We ran AM05 on trigonal TaCo2P2 in P-3m1, trigonal and found that its ΔH_f is -0.77 eV per atom.

We ran BEEF-vdW on tetragonal BaTeSe2 in P4mm, tetragonal (biaxially strained by -2% in the (001) plane) and found that its strain energy is 10.60 meV per atom and its direction-averaged in-plane stress σ_ip (positive for tension) is -2.663 GPa.

We ran PET-OMat-S+D3(BJ) (machine-learned potential) on hexagonal LiSrP in P-6m2, hexagonal and found that its mean atomic volume is 21.5 Å^3/atom.

We ran r²SCAN on tetragonal Na2CdOTe in P4/mmm, tetragonal (remark: doubtful: two programs disagree under PBEsol) and found that its unit-cell parameter c is 4.491 Å.

When cubic MgZrNi2 in Fm-3m, cubic ([001], [110] shear strain component = +0.75%) is calculated with r²SCAN+rVV10, the D(E) averaged from about 0.2 eV below to about 0.2 eV above E_F is 0.684 states/eV per atom, the ⟨v_F⟩ is 4.851 10⁵ m/s, the strain energy is 0.186 meV per atom and the shear stress τ is 0.520 GPa.

When trigonal CaNi2InZn2 in P-3m1, trigonal is calculated with vdW-DF2, the bulk elastic modulus is 53 GPa.

When Y6Co4NiPd in I4/mmm (-2.4% uniaxial strain along [100]) is calculated with PET-OMat-S (machine-learned potential) (remark: without LO-TO splitting), the maximum zone-center phonon frequency (no LO-TO splitting) is 194 cm^-1.

We ran PBEsol on rhombohedral VMoF6 in R-3, rhombohedral (uniaxially strained by +0.75% along [11-20]) and found that its mean atomic volume is 13.4 Å^3/atom.

When orthorhombic Zr4PdZn in Cmmm, orthorhombic is calculated with r²SCAN+SOC, the ΔH_f is -0.35 eV per atom.

We ran PBEsol on wolframite-type GaTaO4 (+1% [100] uniaxial strain, lateral dimensions fixed) and found that its min. optical phonon freq. at Γ (imag. as negative) is 111.9 cm^-1, its mean high-frequency relative permittivity is 5.088 and its polarization-averaged long-wavelength refractive index is 2.256.

We ran RPA@r²SCAN on tetragonal Sc2RhNi in P4/mmm, tetragonal (remark: doubtful: it includes the strain energy of another functional's geometry) and found that its ΔH_f is -0.74 eV per atom.

When Al4NP2Sb in P-4m2 (+0.8% biaxial strain in the (110) plane) is calculated with PBEsol, the strain energy is 1.079 meV per atom and the direction-averaged in-plane stress σ_ip (positive for tension) is 1.115 GPa.

We ran r²SCAN on Ge3Si5 in R3m (-0.8% uniaxial strain along [0001]) and found that its mean atomic volume is 20.9 Å^3/atom.

When tetragonal Fe2AlSi in P4/mmm, tetragonal (-3.6% (100) biaxial strain, out-of-plane dimension fixed) is calculated with HSE06 (remark: without LO-TO splitting), the maximum zone-center phonon frequency (no LO-TO splitting) is 478 cm^-1.

We ran WC on rhombohedral Ir2Zn3 in R-3m, rhombohedral and found that its D(E) averaged from about 0.2 eV below to about 0.2 eV above E_F is 0.892 states/eV per atom.

When chalcopyrite AgGaSe2 (+2.4% [110] uniaxial strain, lateral dimensions fixed) is calculated with TASK, the calculated minimum direct energy gap is 1.455 eV. In experiments on unstrained AgGaSe2 (I-42d), the band gap is 1.79 eV.

When trigonal TiV3C2P2 in P3m1, trigonal is calculated with MACE-MPA-0 (machine-learned potential), the bulk elastic modulus is 227 GPa.

When monoclinic ordered AuAlS0.5Se1.5 in C2, monoclinic is calculated with r²SCAN, the min. optical phonon freq. at Γ (imag. as negative) is 41.68 cm^-1, the mean high-frequency relative permittivity is 6.713 and the polarization-averaged long-wavelength refractive index is 2.591.

When hexagonal BaSi2 in P6/mmm, hexagonal (biaxially strained by -3% in the (11-20) plane) is calculated with r²SCAN (remark: doubtful), the strain energy is 13.46 meV per atom.

We ran r²SCAN on orthorhombic FeB in Cmcm, orthorhombic and found that its distance from Fe to its farthest first-shell neighbor is 2.186 Å.

We ran MS-B86bl on orthorhombic Ti3MoSi2 in Fmm2, orthorhombic (uniaxially strained by -1% along [010]) and found that its calculated energy gap is 0.00 eV.

We ran PET-OMat-S (machine-learned potential) on monoclinic CaPb2SnTe4 in P2/m, monoclinic (uniaxially strained by +1.2% along [001]) and found that its strain energy is 0.577 meV per atom and its longitudinal stress in uniaxial tension (+) or compression (−) is 0.459 GPa.

We ran PET-OMAD-S (machine-learned potential) on RbLiS in P4/nmm and found that its mean atomic volume is 22.9 Å^3/atom. Experiment gives RbLiS (P4/nmm) a volume of 23.67 Å³/atom (diffraction).

We ran SevenNet-l3i5 (machine-learned potential) on Hf3TiP4 in P3m1 (remark: without LO-TO splitting) and found that its maximum zone-center phonon frequency (no LO-TO splitting) is 374 cm^-1.

We ran HSE06 on tetragonal ordered Mg0.5Cd0.5SnAs2 in I-4, tetragonal and found that its ΔH_f is -0.30 eV per atom.

We ran r²SCAN on RbNaCdF6 in P312 (+4.5% shear strain between [11-20] and [0001]) and found that its calculated energy gap is 0.00 eV.

When trigonal CsGaPH in P3m1, trigonal is calculated with r²SCAN, the mean atomic volume is 23.0 Å^3/atom.

We ran PBEsol+DMFT on trigonal ordered Zr0.5Ti0.5As in P-3m1, trigonal and found that its long-time d-shell moment in the paramagnet (maximum over sites) is 0.171 μ_B, its largest instantaneous d-shell moment m_inst is 1.600 μ_B and its mass enhancement factor is 1.159.

When tetragonal VNi3 in I4/mmm, tetragonal (using the TaNi3 cell parameters) is calculated with PBEsol, the magnetization M is 0.00 μB/atom.

When trigonal Ga2NP in P3m1, trigonal (+2.4% (10-10) biaxial strain, out-of-plane dimension fixed) is calculated with r²SCAN, the isotropically averaged Drude plasma energy is 1.540 eV, the ⟨ρλ⟩ (orientational average) is 106.7 10⁻¹⁶ Ω m², the strain energy is 15.41 meV per atom and the direction-averaged in-plane stress σ_ip (positive for tension) is 6.235 GPa.

We ran PBEsol on cubic BaCuIn3 in Pm-3m, cubic (remark: without LO-TO splitting) and found that its maximum zone-center phonon frequency (no LO-TO splitting) is 216 cm^-1.

When hexagonal Mn2N in P63/mmc, hexagonal (biaxially strained by +3.6% in the (0001) plane) is calculated with OFR2, the mean atomic volume is 9.0 Å^3/atom.